DFT results

Formula & Symmetry & Theory & Calculated electronic band gap [eV] & measured \\
\hline
TiSn2O4 & P42/mbc & r2SCAN+rVV10 & 1.20 & band gap = 1.5 eV (powder, surface photovoltage spectroscopy) \\
K$_{2}$Pt$_{4}$H & R3m & r2SCAN & 0.00 & - \\